With HSE06 hybrid DFT, we obtain for FeB-type HfSi (Pnma) a volume of 17.0 Å³/atom. In experiments on it, the volume is 16.97 Å³/atom (diffraction).

Calculations on rock-salt NaBr (Fm-3m) with HSE06 hybrid DFT yield a bulk modulus of 20 GPa. Measurements on it find a bulk modulus of 19.9 GPa (NaCl structure, 298 K, adiabatic).

Calculations on 3R-LaCuO$_{2}$ with r2SCAN+rVV10 yield a volume of 17.9 Å³/atom. Experiment gives LaCuO2 (R-3m) a volume of 18.10 Å³/atom (diffraction).

With r2SCAN0, we obtain for monoclinic WO$_{3}$ (P2$_{1}$/c) a lattice constant a of 7.301 Å, a lattice constant b of 7.551 Å, a lattice constant c of 10.602 Å and a cell angle β of 133.15 degrees. When it is measured, a = 7.297, b = 7.528, c = 7.68 Å (monoclinic, powder, P21/n setting, XRD Rietveld refinement, on the paper's own axes).